Computed values

monoclinic InAl$_{5}$P$_{3}$As$_{3}$ (Cm, #8)
functional: GGA-PBEsol
calculated widest gap near the Fermi level: 1.166 eV
calculated gap between filled and empty levels: 1.166 eV

tetragonal AlIn$_{2}$As$_{3}$ (I$\bar{4}$m2, #119), neutral As$_{\mathrm{In}}$ center, 30-site supercell
functional: r²SCAN
calculated widest gap near the Fermi level: 0.659 eV
calculated gap between filled and empty levels: 0.659 eV

trigonal ZnMg$_{2}$PAs (P3m1, #156), neutral As$_{\mathrm{Zn}}$ center, 30-site supercell
functional: RPBE
calculated widest gap near the Fermi level: 0.235 eV
calculated gap between filled and empty levels: 0.000 eV

RuSeTe (Pmn21)
functional: HSE06@PBE
calculated widest gap near the Fermi level: 1.247 eV
calculated gap between filled and empty levels: 1.247 eV

orthorhombic lanthanum gallate (Imma, #74), neutral Ga$_{\mathrm{La}}$ center, 30-site supercell
functional: HSE06@PBE
calculated widest gap near the Fermi level: 4.101 eV
calculated gap between filled and empty levels: 4.101 eV
lab value: undoped LaGaO3 (Pnma): band gap = 4.4 eV

rock-salt magnesium oxide, N$_{\mathrm{O}}$ center, site fraction 1/16
functional: GGA-PBE
calculated widest gap near the Fermi level: 3.931 eV
calculated gap between filled and empty levels: 0.000 eV
lab value: undoped MgO (Fm-3m): band gap = 7.6 eV

rhombohedral ZnMgO$_{2}$ (R$\bar{3}$m, #166)
functional: PBE+D4
calculated widest gap near the Fermi level: 2.635 eV
calculated gap between filled and empty levels: 2.635 eV
lab value: ZnMgO2 (alloy, P63mc): band gap = 4.5 eV (film)

rhombohedral InSc$_{2}$Y$_{2}$N$_{5}$ (R3m, #160)
functional: r²SCAN
calculated widest gap near the Fermi level: 0.980 eV
calculated gap between filled and empty levels: 0.980 eV

cuprite cuprous oxide, N$_{\mathrm{O}}$ center, site fraction 1/8
functional: r2SCAN+D3(BJ)
remark: doubtful
calculated widest gap near the Fermi level: 0.800 eV
lab value: undoped Cu2O (cuprite, Pn-3m): band gap = 2.2 eV

tetragonal CaSrF$_{4}$ (P4/mmm, #123), neutral V$_{\mathrm{Ca}}$ center, 48-site supercell
functional: HSE
calculated widest gap near the Fermi level: 8.557 eV
calculated gap between filled and empty levels: 0.000 eV
net spin moment of the cell: 2 μB
largest spin moment on one atom: 0.203 μB

orthorhombic Zr$_{3}$GeO$_{8}$ (Cmmm, #65), N$_{\mathrm{O}}$ center (site 2 of 3), site fraction 1/16
functional: HSE06@PBE
remark: doubtful
calculated widest gap near the Fermi level: 2.508 eV

monoclinic AlGaN$_{2}$ (Cm, #8)
functional: r²SCAN
calculated widest gap near the Fermi level: 3.478 eV
calculated gap between filled and empty levels: 3.478 eV

orthorhombic barium titanate (Cmm2, #35), Zr$_{\mathrm{Ti}}$ center, +3% (110) epitaxial strain, dopant fraction 1/6
functional: GGA-PBE
calculated widest gap near the Fermi level: 1.901 eV
calculated gap between filled and empty levels: 1.901 eV
lab value: undoped BaTiO3 (tetragonal, P4mm): band gap = 3.2 eV

Bi2Sb2SeTe5, sheet
functional: GGA-PBE
calculated widest gap near the Fermi level: 0.673 eV
calculated gap between filled and empty levels: 0.673 eV

monoclinic HZO (P2$_{1}$, #4), neutral V$_{\mathrm{Hf}}$ center, 24-site supercell
functional: GGA-PBEsol
calculated widest gap near the Fermi level: 3.260 eV
calculated gap between filled and empty levels: 0.000 eV

rhombohedral lead metastannate (R3c, #161)
functional: GGA-PBEsol
calculated widest gap near the Fermi level: 1.612 eV
calculated gap between filled and empty levels: 1.612 eV
lab value: PbSnO3 (Fd-3m): band gap = 2.8 eV (powder, UV-vis diffuse reflectance)

tetragonal GeSi$_{5}$N$_{8}$ (I$\bar{4}$, #82), Al$_{\mathrm{Si}}$ center (site 2 of 2), 20% Al-doped
functional: r²SCAN
calculated widest gap near the Fermi level: 3.531 eV
calculated gap between filled and empty levels: 0.000 eV

wurtzite cadmium oxide
functional: GGA-PBE
calculated widest gap near the Fermi level: 0.227 eV
calculated gap between filled and empty levels: 0.000 eV
lab value: CdO (Fm-3m): optical gap = 2.5 eV

monoclinic GaIn$_{2}$As$_{3}$ (Cm, #8), neutral In$_{\mathrm{Ga}}$ center, 30-site supercell
functional: HSE
calculated widest gap near the Fermi level: 0.746 eV
calculated gap between filled and empty levels: 0.746 eV

lanthanum zirconate pyrochlore, Hf$_{\mathrm{La}}$ center, site fraction 1/8
functional: HSE06@PBE
calculated widest gap near the Fermi level: 3.490 eV
calculated gap between filled and empty levels: 1.358 eV
net spin moment of the cell: 1 μB
largest spin moment on one atom: 0.110 μB

CsI (Fm-3m)
functional: HSE06@PBE
calculated widest gap near the Fermi level: 4.933 eV
calculated gap between filled and empty levels: 4.933 eV
lab value: CsI (B2 (CsCl type), Pm-3m): band gap = 6.4 eV (at zero pressure)

tetragonal SnSi$_{4}$C$_{5}$ (I$\bar{4}$m2, #119)
functional: HSEsol
calculated widest gap near the Fermi level: 1.871 eV
calculated gap between filled and empty levels: 1.871 eV

orthorhombic SnSr$_{2}$S$_{4}$ (Ama2, #40), Cl$_{\mathrm{S}}$ center (5-fold site), 6.25% Cl-doped
functional: HSE06@PBE
calculated widest gap near the Fermi level: 1.320 eV
calculated gap between filled and empty levels: 0.849 eV
net spin moment of the cell: 1 μB
largest spin moment on one atom: 0.190 μB

orthorhombic Al$_{2}$In$_{3}$As$_{2}$Sb$_{3}$ (Imm2, #44)
functional: HSE
remark: doubtful: the step to a band edge, which was taken from another method's bands, may not hold here
calculated widest gap near the Fermi level: 0.531 eV
calculated gap between filled and empty levels: 0.531 eV

trigonal Cd$_{3}$Mg$_{3}$SeTe$_{5}$ (P3m1, #156)
functional: HSEsol
calculated widest gap near the Fermi level: 1.456 eV
calculated gap between filled and empty levels: 1.456 eV

monoclinic SrSiN$_{2}$ (P2$_{1}$/c, #14)
functional: HSE06@PBE
calculated widest gap near the Fermi level: 4.294 eV
calculated gap between filled and empty levels: 4.294 eV
lab value: band gap = 4.2 eV (powder, diffuse reflectance)

cubic antiperovskite Ca$_{3}$NSb
functional: PW91
calculated widest gap near the Fermi level: 0.447 eV
calculated gap between filled and empty levels: 0.447 eV

rhombohedral GaScY$_{2}$N$_{4}$ (R3m, #160), neutral V$_{\mathrm{Y}}$ center (site 1 of 2), 32-site supercell
functional: r2SCAN+D3(BJ)
remark: doubtful: the moment doesn't fit the electron count, so bands are partly filled on this k-mesh
calculated widest gap near the Fermi level: 1.179 eV
calculated gap between filled and empty levels: 0.000 eV

silicon-I, Ge$_{\mathrm{Si}}$ center, site fraction 1/54
functional: HSE06@PBE
calculated widest gap near the Fermi level: 1.258 eV
calculated gap between filled and empty levels: 1.258 eV
lab value: undoped Si (diamond structure, Fd-3m): band gap = 1.1 eV (0 K)

rhombohedral Ga$_{2}$CS (R3m, #160), Sb$_{\mathrm{S}}$ center, site fraction 1/7
functional: r2SCAN+D3(BJ)
calculated widest gap near the Fermi level: 1.411 eV
calculated gap between filled and empty levels: 0.000 eV

tetragonal bismuth oxybromide (P4/nmm, #129), neutral V$_{\mathrm{Br}}$ center, 24-site supercell
functional: rev-vdW-DF2
remark: doubtful: the moment doesn't fit the electron count, so bands are partly filled on this k-mesh
calculated widest gap near the Fermi level: 1.896 eV
calculated gap between filled and empty levels: 0.000 eV
lab value: undoped BiOBr (P4/nmm): band gap = 2.92 eV (experimental value quoted from Springer Materials)

monoclinic BST50 (Cm, #8), neutral O$_{\mathrm{i}}$ center, 30-site supercell
functional: PBE+U
calculated widest gap near the Fermi level: 2.361 eV
calculated gap between filled and empty levels: 2.361 eV
lab value: Ba0.5Sr0.5TiO3 (alloy, Pm-3m): optical gap = 3.2 eV (film, spin-coated at 8000 rpm on Si(100), annealed 850 C, reflectance Tauc plot)